We ran DFT (PBEsol) on the yttrium gallium aluminum nitride YGaAl$_{6}$N$_{8}$ in C2/m, No. 12 and found that its conduction-band effective mass is 0.52 mₑ.
When the strontium tin sulfide Sr$_{2}$SnS$_{4}$ in Ama2, No. 40 (under uniaxial strain of +1% in the [100] direction) is calculated with DFT (r2SCAN), the conduction-band effective mass is 0.47 mₑ.
We ran DFT (PBE) on the lanthanum scandium aluminum oxide La$_{2}$ScAlO$_{6}$ in P$\bar{6}$m2, No. 187 and found that its conduction-band effective mass is 1.02 mₑ.
When Mg2ScVO6 in Cc is calculated with DFT (PBE) (remark: doubtful), the conduction-band effective mass is 6.85 mₑ.
We ran DFT-LDA on ordered MoS$_{0.75}$Se$_{0.5}$Te$_{0.75}$ in Pm, No. 6 (+3% (001) biaxial strain, out-of-plane dimension fixed) (remark: doubtful) and found that its conduction-band effective mass is 0.62 mₑ.
When Ba3HfF10 in Pmmm (on the lattice of Pb3HfF10) is calculated with DFT (PBE) (remark: doubtful), the conduction-band effective mass is 8.24 mₑ.
When wurtzite ZnS (under uniaxial strain of -3.6% in the [11$\bar{2}$0] direction) is calculated with DFT (PBE), the conduction-band effective mass is 0.18 mₑ. In the lab, unstrained ZnS (P63mc) shows an electron mass of 0.28 m_e (experimental value quoted from Madelung's 1992 compilation).
When MgSn5O6 in P4mm (+0.8% biaxial strain in the (001) plane) is calculated with r2SCAN+D3(BJ), the conduction-band effective mass is 0.38 mₑ.
When AlBN$_{2}$ in P$\bar{4}$m2, No. 115 (+2% (110) biaxial strain) is calculated with r2SCAN+D3(BJ), the conduction-band effective mass is 0.40 mₑ.
We ran DFT (r2SCAN) on Sr$_{2}$HfSiO$_{6}$ in P4/mmm, No. 123 (at 5 GPa) (remark: doubtful) and found that its conduction-band effective mass is 0.49 mₑ.
We ran DFT (PBEsol) on a 2D slab of BiSnSbS$_{4}$ and found that its conduction-band effective mass is 0.15 mₑ.
When the cadmium phosphide CdP$_{2}$ in I4$_{1}$22, No. 98 (under +4.5% shear between [110] and [001]) is calculated with DFT (PBEsol), the conduction-band effective mass is 0.30 mₑ.
When the yttrium scandium indium nitride YSc$_{4}$In$_{2}$N$_{7}$ in Cm, No. 8 is calculated with DFT (PBEsol), the conduction-band effective mass is 0.37 mₑ.
We ran DFT (r2SCAN) on the potassium lanthanum titanium oxide KLaTi$_{2}$O$_{6}$ in Pmm2, No. 25 and found that its conduction-band effective mass is 0.64 mₑ.
When the barium zirconium lead oxide Ba$_{2}$ZrPbO$_{6}$ in Fm$\bar{3}$m, No. 225 (+1.5% (111) biaxial strain, out-of-plane dimension fixed) is calculated with DFT (PBE), the conduction-band effective mass is 0.36 mₑ.
When a sheet of Sb2Se2Te (+1.5% biaxial strain in its plane) is calculated with revPBE+SOC, the conduction-band effective mass is 0.11 mₑ.
We ran mBJ on Rb$_{2}$KAsF$_{6}$ in Fm$\bar{3}$m, No. 225 (at the lattice parameters of Rb$_{2}$KInF$_{6}$) (remark: doubtful) and found that its conduction-band effective mass is 2.09 mₑ.
When ordered ZrS$_{1.5}$Se$_{0.5}$ in P3m1, No. 156 is calculated with DFT-LDA (remark: doubtful: the gap is so narrow that the bands may be inverted), the conduction-band effective mass is 0.52 mₑ.
We ran WC on ordered Mg$_{0.25}$Cd$_{0.5}$Hg$_{0.25}$Te in Cm, No. 8 (under uniaxial strain of -1.2% in the [001] direction) and found that its conduction-band effective mass is 0.07 mₑ.
When ordered Mg$_{0.5}$Cd$_{0.25}$Zn$_{0.25}$S in C2/m, No. 12 is calculated with DFT (PBEsol) (remark: doubtful), the conduction-band effective mass is 0.28 mₑ.
When Zn2HfSnO6 in P21/c is calculated with DFT (PBEsol), the conduction-band effective mass is 0.27 mₑ.
When the yttrium scandium aluminum nitride YSc$_{3}$Al$_{3}$N$_{7}$ in R3m, No. 160 is calculated with SCAN, the conduction-band effective mass is 0.38 mₑ.
We ran DFT (r2SCAN) on In$_{2}$Al$_{3}$BN$_{6}$ in Cm, No. 8 and found that its conduction-band effective mass is 0.24 mₑ.
We ran DFT (PBEsol) on cubic KTaO$_{3}$ (-3.6% (001) biaxial strain, out-of-plane dimension fixed) and found that its conduction-band effective mass is 0.37 mₑ. In experiments on unstrained KTaO3 (perovskite, Pm-3m), the electron mass is 0.69 m_e.